| crystal | space group | case | functional | remark | result | experiment |
|---|---|---|---|---|---|---|
| cubic Mg2SiSe4 | Fd-3m | under 1.5 GPa | DFT (r2SCAN) | - | unit cell dimension a 10.67 Å; mass per unit volume 4.290 g/cm³; average distance from each atom to its closest neighbor 2.407 Å; average nearest-neighbor distance at the 4-coordinate Si site 2.300 Å | - |
| zircon-type lutetium phosphate | I41/amd | +3% [001] uniaxial strain | HSE06+BSE | doubtful | binding energy E_b of the lowest-energy direct exciton 1.858 eV; energy of the first bright exciton 6.030 eV; BSE refractive index at 589 nm 1.872 | unstrained LuPO4 (I41/amd): refractive index = 1.855 (at 589 nm, along c) |
| rhombohedral CoNi3 | R-3m | - | MACE-MPA-0 (machine-learned potential) | - | lowest ω_opt(Γ) (< 0 if imaginary) 106.2 cm⁻¹ | - |
| tetragonal TiRhPtAl | I-4m2 | in the unit cell of TiCoPtAl | DFT-LDA | doubtful: the average over energy may be far from the value at the Fermi level itself, and can even change the other way | electronic DOS in a window of about ±0.2 eV centered on the Fermi energy 0.492 states/eV per atom | - |
| orthorhombic Ca2Pd4SiGeSb2 | Amm2 | in the unit cell of Ca2Pd4SiGeAs2 | hybrid DFT (HSE06) | - | electronic DOS in a window of about ±0.2 eV centered on the Fermi energy 0.305 states/eV per atom | - |
| CuSi2 | P4/mmm | - | hybrid DFT (HSE06) | - | lowest ω_opt(Γ) (< 0 if imaginary) 52.94 cm⁻¹ | - |
| hexagonal ZrCu2Al | P63/mmc | - | DFT (PBEsol) | - | intrinsic resistivity at 300 K 25.5 μΩ-cm | - |
| trigonal CaCu2Se2 | P-3m1 | - | DFT (PBEsol) | - | hole conductivity effective mass (directional harmonic mean) 0.226 m0; stiffness matrix element C11 125.7 GPa; stiffness matrix element C12 51.46 GPa; stiffness matrix element C13 45.48 GPa; stiffness matrix element C33 122.4 GPa | - |
| monoclinic K2AcSbSe4 | P2/m | in the unit cell of K2AcSbTe4 | DSH | - | calculated band gap E_g 1.91 eV | - |
| trigonal PdAuIn2 | P-3m1 | biaxially strained by +1.5% in the (0001) plane | HSE12 | - | calculated band gap E_g 0.00 eV | - |
| tetragonal Ti3Fe2In | P4/mmm | - | r2SCAN+rVV10 | - | V/N 14.7 A^3/atom | - |
| monoclinic lanthanum niobate | - | - | DFT (PBEsol) | - | V/N 13.6 A^3/atom | volume = 13.95 Å³/atom (diffraction) |
| Li2TaNbO6 | Amm2 | - | PET-OMat-S (machine-learned potential) | - | lowest ω_opt(Γ) (< 0 if imaginary) 102.2 cm⁻¹; average κ_L at 300 K 4.104 W m-1 K-1; average lattice thermal conductivity of the isotopically pure crystal at 300 K 4.134 W m-1 K-1 | - |
| monoclinic Pd2Sn2SeS5 | Cm | - | r2SCAN+rVV10 | - | V/N 23.9 A^3/atom | - |
| MgLaAg2Cu2 | P-3m1 | - | DFT (PBEsol) | - | stiffness matrix element C33 105.2 GPa; stiffness matrix element C44 26.06 GPa; Poisson's ratio from the Hill-averaged bulk and shear moduli 0.345; longitudinal wave speed c_L in a polycrystal 3.969 km/s; v_t (polycrystal) 1.930 km/s; Debye temperature Θ_D from the average sound velocity 241.1 K | - |
| orthorhombic Hf3ZrTi2Au3Cu3 | Cmm2 | - | vdW-DF-cx | doubtful: it includes the strain energy of another functional's geometry | energy relative to the composition-weighted average of HfTiAuCu and HfZrAuCu in their P4mm forms 8.902 meV per atom | - |